Calculated properties

formula, symmetry, system, experiment, method, remark, result
2H-WTe2, P63/mmc, "sheet, 3 layers", -, vdW-DF2, -, CBM effective mass 0.33 m_e
Si₂TiZr, -, "(100)-oriented film, with a thickness of about 10 Å, orientation given in the ordered crystal's own axes", -, DFT (PBEsol), -, work function φ 3.6 eV
tetragonal bismuth oxyselenide (101), I4/mmm, 11.2 Å thick, -, DFT (PBE), -, theoretical E_g 1.3 eV
3R-NbS2, R3m, -, -, rev-vdW-DF2, doubtful, average DOS within approximately ±0.4 eV of the Fermi level 0.695 states/eV per atom
rhombohedral MgSe₂Zn, R3m, -, -, SevenNet-l3i5+D3(BJ) (machine-learned potential), -, B_0 53 GPa
orthorhombic PdPtSi₂, Pmn2₁, "gallium dopant on a silicon site (site 2 of 2), dopant: Ga, 12.5%", -, RPBE, -, average DOS within approximately ±0.4 eV of the Fermi level 0.232 states/eV per atom
Sr3As4, Fdd2, "(010) surface, 8.9 Å film", -, r2SCAN meta-GGA, -, mean nearest-neighbour (NN) spacing 2.768 angstrom; film thickness measured between the outermost atomic centers 7.328 angstrom; minimum nearest-neighbour distance 2.469 angstrom
rhombohedral Sb₂SeTe₂, R3m, "2D slab, 2-layer-thick film", -, r2SCAN+D3(BJ), doubtful, electron affinity 4.0 eV
triclinic AlAs₄B₆InP₄, P1, -, -, PET-MAD-S 1.6 (machine-learned potential), -, E_form -0.1 eV per atom
monoclinic Al₂B₃P₅ (010), Cm, 5.1 Å thick, -, HSE06@PBE, -, ionisation energy 5.5 eV
cubic Co₃Cu, Pm3̄m, -, -, DFT (PBE), -, D_calc 8.921 g/cm3; mean nearest-neighbour (NN) spacing 2.510 angstrom; a-axis lattice constant 3.550 angstrom; Cu–neighbour distance averaged over the 12 closest atoms 2.510 angstrom; Co–neighbour distance averaged over the 12 closest atoms 2.510 angstrom
monoclinic Al₂As₅GaIn₂, Cm, -, -, DFT-LDA, -, CBM effective mass 0.04 m_e
monoclinic AsNb₃P₅Ta₃, Cm, -, -, r2SCANh, doubtful: it includes the strain energy of another functional's geometry, enthalpy of mixing ΔH_mix from the Cm end members TaNbP₂ and TaNbAs₂ 6.989 meV/atom
orthorhombic Cd₃SSe₂ (100), Imm2, 6.5 Å thick, -, HSE06@PBE, -, theoretical lowest direct bandgap 2.374 eV
rhombohedral BiSbSe₂Te, R3m, "2D slab, 2-layer-thick film", "bulk BiSbSe2Te (alloy, R-3m): band gap = 0.26 eV (5 K, onset of infrared transmittance)", PBE+D3(BJ), -, theoretical E_g 0.4 eV
TiNiGe2, -, "(110) film, about 10 Å thick (on the ordered crystal's own axes), with Co for the outermost Ni", -, DFT (PBE), -, mean nearest-neighbour (NN) spacing 2.436 angstrom; geometric thickness (center to center of the outermost atoms) 8.031 angstrom; shortest interatomic distance between a substituted site and the remainder of the film 2.264 angstrom
tetragonal Co₂Si₂Zr, I4/mmm, "neutral silicon vacancy defect, 25-atom cell, μ_i = μ_i(pure element)", -, PET-OMat-S (machine-learned potential), -, energy of formation 3.3 eV
Sb4Se3S3, P2/m, "sheet, 2 layers", -, HSE06 hybrid DFT, -, electron affinity 4.9 eV
β-Si3N4, P63/m, -, Si3N4 (amorphous): band gap = 5.0 eV (approximate value), PBE+D3(BJ), -, theoretical widest band gap in the vicinity of the Fermi level 4.317 eV; theoretical electronic gap between occupied and empty levels 4.317 eV
cubic Ga₃Ti, Pm3̄m, "neutral titanium on the gallium site, Ga-rich case, periodic cell with 32 atoms", -, r2SCAN meta-GGA, doubtful, energy of formation 0.2 eV
trigonal CGe₄Si, P3m1, "neutral silicon on the germanium site (site 3 of 4), 24-atom cell, μ_i = μ_i(pure element)", -, DFT (PBE), -, energy of formation -0.1 eV
BaSrRu2O6, Amm2, "neutral Ru interstitial, 30-atom cell", -, DFT (PBEsol), -, largest displacement of a host atom 0.462 angstrom
monoclinic Hf₄Nb₃Re₄Ta, P2/m, -, -, DFT (PBE), -, mean atomic volume 19 Å^3/atom
Mo2S3Te, P3m1, "neutral Mo-on-Te antisite, 24-atom cell", -, HSEsol, doubtful, net spin magnetization integrated over the cell 2 μ_B